First-principles data

r2SCAN gives Rh$_2$V in Cmcm, #63 a volume of 13.5 Å³/atom.
PET-MAD-S 1.6 (machine-learned potential) predicts that LiNbO3-type zinc metatitanate (-1.6% uniaxial strain along [1-100]) has a volume of 10.2 Å³/atom.
PBEsol gives Sn$_2$VNb$_3$ in Amm2, #38 a volume of 17.9 Å³/atom.
HSE06 predicts that SrPtGa2 in R-3m has a volume of 22.6 Å³/atom.
PET-OMat-S (machine-learned potential) predicts that PbSn in R-3m (-3% uniaxial strain along [1-100]) has a volume of 39.7 Å³/atom.
vdW-DF2 predicts that Ga$_2$MgSe$_3$Te in P1, #1 (+1.5% uniaxial strain along [010]) has a volume of 30.4 Å³/atom.
vdW-DF3-opt2 predicts that InPt$_6$Ge in I$\bar{4}$2m, #121 has a volume of 15.8 Å³/atom.
PBEsol gives tantalum diboride in P6$_3$/mmc, #194 a volume of 9.6 Å³/atom. Measurements on TaB2 (P6/mmm) find a volume of 8.93 Å³/atom (diffraction).
SevenNet-0 (machine-learned potential) gives NaRbH$_2$Cl$_4$ in I422, #97 a volume of 23.6 Å³/atom.
WC predicts that BiAuLaNa in F$\bar{4}$3m, #216 has a volume of 26.7 Å³/atom.
r2SCAN predicts that CuTi$_5$ in Cmmm, #65 has a volume of 16.3 Å³/atom.
r2SCAN predicts that NiTaAs in P6$_3$/mmc, #194 has a volume of 14.4 Å³/atom.
PET-OMat-S (machine-learned potential) gives In in I4/mmm (-1% uniaxial strain along [001]) a volume of 27.4 Å³/atom. In experiments on unstrained In (I4/mmm), the volume is 26.14 Å³/atom (diffraction).
PET-MAD-S 1.6 (machine-learned potential) gives Mg2CuInS4 in I-42m a volume of 22.0 Å³/atom.
MS-PBEl gives chalcopyrite CuBSe$_2$ (+1.5% uniaxial strain along [110]) a volume of 17.1 Å³/atom.
PBEsol predicts that VMo3 in Immm has a volume of 14.7 Å³/atom.
PET-MAD-S 1.6 (machine-learned potential) gives strontium disulfide in I4/mcm, #140 a volume of 24.1 Å³/atom.
SevenNet-l3i5 (machine-learned potential) predicts that B1 strontium oxide has a volume of 17.6 Å³/atom. As measured, it has a volume of 17.01 Å³/atom (diffraction).
r2SCAN predicts that B$_3$N$_2$P in I$\bar{4}$m2, #119 (at 3 GPa) has a volume of 7.6 Å³/atom.
rVV10 gives Sn$_3$Se$_4$Te$_2$ in P$\bar{3}$m1, #164 (-1.6% uniaxial strain along [11-20]) a volume of 28.7 Å³/atom.
r2SCAN gives TaRbN$_2$ in R$\bar{3}$m, #166 a volume of 14.6 Å³/atom.
PET-MAD-S 1.6 (machine-learned potential) gives La2PtAl3 in R-3m (at 0.5 GPa) a volume of 20.8 Å³/atom.
BEEF-vdW gives Bi$_2$SrLi$_4$ in R$\bar{3}$m, #166 a volume of 25.0 Å³/atom.
MACE-MPA-0 (machine-learned potential) gives strontium orthostannate in Cmce, #64 (at 5 GPa) a volume of 14.7 Å³/atom.
rigid-ion Morse (force field) gives Li$_2$SrO$_2$ in I4$_1$/amd, #141 a volume of 13.9 Å³/atom.
r2SCAN gives TiZr$_3$Hf$_2$N$_6$ in P$\bar{6}$2m, #189 a volume of 11.5 Å³/atom.
PET-MAD-S 1.6 (machine-learned potential) predicts that Al$_2$AuNaSe$_4$ in I$\bar{4}$, #82 has a volume of 25.2 Å³/atom.
HSE06 gives YAgSi in P-62m a volume of 20.0 Å³/atom.
PET-OMAD-S (machine-learned potential) gives Ga4AlAs5 in I-4 a volume of 22.8 Å³/atom.
HSEsol predicts that galena (lead sulfide) has a volume of 25.7 Å³/atom. In experiments on it, the volume is 26.15 Å³/atom (diffraction).
r2SCAN gives Ge$_6$SiO$_8$ in F$\bar{4}$3m, #216 a volume of 16.0 Å³/atom.
MACE-MPA-0+D3(BJ) (machine-learned potential) gives Mg2GeZnO4 in Pmm2 a volume of 11.0 Å³/atom.